TaNb3S8 (Imm2), at 1.5 GPa | r²SCAN+D3(BJ) | volume per atom: 18.5 Å³/atom
Y4GeBiSe2 (Imma), -1% biaxial strain in the (001) plane | optPBE-vdW | mean density of states in a window of roughly ±0.4 eV centred on EF: 0.290 states/eV per atom
MnK2GeF6 (R-3) | GW (G₀W₀@HSE06) | theoretical bandgap energy: 5.81 eV
InTe-II, -1% uniaxial strain along [110] | PET-MAD-S 1.6 (machine-learned potential) | volume per atom: 30.2 Å³/atom; vs experiment: unstrained InTe (Fm-3m): volume = 29.22 Å³/atom (diffraction)